LDA gives Ru6Ge2Si (space group P-6) (+0.5% biaxial strain in the (0001) plane) a mean atomic volume of 14 Å³/atom. PBEsol gives δ-PbCsI3 a mean atomic volume of 44 Å³/atom. Measurements on it find a volume of 47.46 Å³/atom (295 K, diffraction). LDA predicts that GeSSe (space group P3m1) has a mean atomic volume of 20 Å³/atom. PBEsol gives MgKP (space group P4/nmm) (-1.5% biaxial strain in the (110) plane) a mean atomic volume of 24 Å³/atom.